Simulation summary

At the r2SCAN+rVV10 level, platinum thallium fluoride (PtTlF6) [C2/m] shows a theoretical band gap Eg of 0.00 eV. According to HSE06, HfInSeS [R3m] has a theoretical band gap Eg of 0.00 eV. According to N12, Ti3Ru2Au intermetallic [P4/mmm] has a theoretical band gap Eg of 0.00 eV. According to HLE17, CdGaAsS [R3m] (under biaxial strain of -1% in the (0001) plane) has a theoretical band gap Eg of 0.99 eV. At the PBEsol level, AlB2-type scandium diboride (under biaxial strain of -1.6% in the (0001) plane) (remark: without LO-TO splitting) shows an ω_max(Γ) of 835 cm⁻¹. At the r2SCAN level, Hf2Zr2TiCrN6 [C2] (remark: not the ground state) shows a N(E) within ~0.4 eV of EF of 0.326 states/eV per atom, a DOS spin polarization near EF of 9.12 %, a highest phonon frequency at q = 0 for the cell used in the calculation of 597.4 cm⁻¹, a largest single-site spin moment (m_max) of 2.385 Bohr magnetons and an E_mix (ref. HfZrTiN3 and HfZrCrN3, both Imm2) of 16.28 meV atom⁻¹. According to HSE06, Ti3Ru3BP2 [P-62m] (lattice parameters set to Sc3Ru3BP2 values) has a theoretical band gap Eg of 0.00 eV. At the HSE06 level, niobium rhodium antimonide (NbRhSb) [F-43m] shows a N(E) within ~0.2 eV of EF of 1.060 states/eV per atom. According to HSE12, hafnium molybdenum nickel silicide (HfMoNiSi2) [I-4m2] (lattice parameters set to HfCoNiSi2 values) has a lowest Γ-point phonon frequency excluding acoustic modes (imaginary reported as negative) of 128.4 cm⁻¹. At the HSE06 level, AuAlSSe [I212121] shows a volume per atom of 22.4 Å^3/atom. According to PET-OMat-S (machine-learned potential), ScGaAl2N4 [Pm] (-0.5% biaxial strain in the (100) plane) has a volume per atom of 11.8 Å^3/atom. At the PET-OMAD-S (machine-learned potential) level, ScHf2Zr2 intermetallic [C2/m] shows a ΔHf of 0.03 eV/atom. At the PBEsol level, barium lutetium palladium phosphide (BaLuPd2P2) [P-3m1] (lattice parameters set to BaLaPd2P2 values) shows a phonon resistivity ρph perpendicular to c at room temperature of 16.60 μΩ-cm, a c-axis resistivity due to electron-phonon scattering at room temperature of 1583 μΩ-cm, a total EPC strength λ of 0.306 and a mean free path of electrons at room temperature of 11.15 nm. At the DD-PBE0+SOC level, lead titanate [P21/m] (under biaxial strain of -1.5% in the (100) plane) shows a theoretical band gap Eg of 4.17 eV. According to PBEsol, rutile GeO2 [P42/mnm] (-1% biaxial strain in the (110) plane) has a volume per atom of 9.3 Å^3/atom. In experiments on unstrained GeO2 (P42/mnm), the volume is 9.26 Å³/atom (diffraction). According to LDA, CsCl-type ruthenium monosilicide has a N(E) within ~0.2 eV of EF of 0.112 states/eV per atom. At the PBEsol level, chalcopyrite CuBSe2 [I-42d] (uniaxial strain ε = +3% along [110]) shows an energy relative to the unstrained structure of 6.312 meV atom⁻¹ and a uniaxial tensile stress (negative in compression) of 3.966 GPa. According to HSEsol, silver selenide [Cmcm] (lattice parameters set to Ag2S values) has a theoretical direct gap Eg,dir of 1.772 eV. When unstrained Ag2Se (orthorhombic, P212121) is measured, the band gap is 0.15 eV. According to r2SCAN, wolframite indium tantalate [P2/c] (+1% strain along the [010] axis, no transverse cell relaxation) has an energy relative to the unstrained structure of 0.988 meV atom⁻¹ and a uniaxial tensile stress (negative in compression) of 2.599 GPa. According to PET-OMat-S (machine-learned potential), Ta3NbC2N2 [Pmm2] (remark: without LO-TO splitting) has an ω_max(Γ) of 595 cm⁻¹. At the HSE06 level, barium iridium oxide (Ba2IrO4) [I4/mmm] ([100]–[001] shear strain: +2.4%) shows a N(E) within ~0.2 eV of EF of 0.394 states/eV per atom, an energy relative to the unstrained structure of 1.220 meV atom⁻¹ and a shear stress τ of 1.099 GPa. At the r2SCAN+D3(BJ) level, TiSn3Se8 [P2/m] (+3.6% uniaxial strain along [100]) shows an a-axis length of 6.823 Å, a unit-cell edge length b of 3.738 Å, a c of 12.03 Å, a crystal density of 5.607 g/cm^3, a mean distance to the closest neighbouring atom of 2.658 Å and a d_min(Se–first shell) of 2.586 Å. At the r2SCAN+D3(BJ)-ATM level, potassium lithium tin selenide (K2Li2SnSe4) [C2/m] (remark: doubtful) shows a direction-averaged hole mass mh (harmonic mean) of 0.727 m_0. At the TPSS level, hexagonal close-packed iridium shows a theoretical band gap Eg of 0.00 eV. When Ir (phase not stated) is measured, the band gap is 0 eV (metallic, no gap).